DFT results

PBEsol run on tetragonal Nb3As2 (space group P4/m) finished: density of states within about 0.4 eV of the Fermi level = 0.570 states/eV per atom
r2SCAN run on orthorhombic MoRh2Pt (space group Pmm2) finished: density of states within about 0.2 eV of the Fermi level = 1.018 states/eV per atom, mean Fermi velocity = 3.615 10⁵ m/s
rMS-RPBEl run on hexagonal K2In (space group P6/mmm) finished: formation energy = 0.11 eV per atom
HSE06 run on monoclinic Ag2Al2S3Te (space group C2) finished: calculated smallest direct gap = 2.656 eV
PBEsol run on NaInTe (space group Cmcm) finished: formation energy = -0.54 eV per atom
HSE06 run on Sn3HfO8 (space group C222) finished: density = 6.696 g/cm³, mean distance to the nearest neighbour = 2.049 Å, lattice constant a = 5.622 Å, lattice constant b = 10.40 Å, lattice constant c = 5.623 Å, mean distance from the Hf site to its 6 nearest neighbours = 2.078 Å
PET-OMAD-S (machine-learned potential) run on orthorhombic Ba2CuO3 (space group Immm), uniaxial strain ε = -2.4% along [010] finished: volume = 16.5 Å³ per atom
r²SCAN-L run on cubic CaAlBr6 (space group Fm-3m) finished: density of states within about 0.2 eV of the Fermi level = 0.984 states/eV per atom
PET-OMat-S (machine-learned potential) run on monoclinic Li2CdSiS2Te2 (space group C2) (remark: without LO-TO splitting) finished: highest zone-center phonon = 488 cm⁻¹
PET-MAD-S 1.6 (machine-learned potential) run on tetragonal Li (space group I4/mmm) finished: volume = 21.0 Å³ per atom; vs lab value: Li (Im-3m): volume = 21.61 Å³/atom (293 K, diffraction)
PBEsol run on rhombohedral Ta7Pd6 (space group R-3m) finished: bulk modulus = 234 GPa
r2SCAN run on NbPd2 (space group Immm), -1.2% biaxial strain in the (001) plane finished: longest distance from Nb to its first shell of neighbours = 2.840 Å, strain normal to the (001) plane = 1.021 %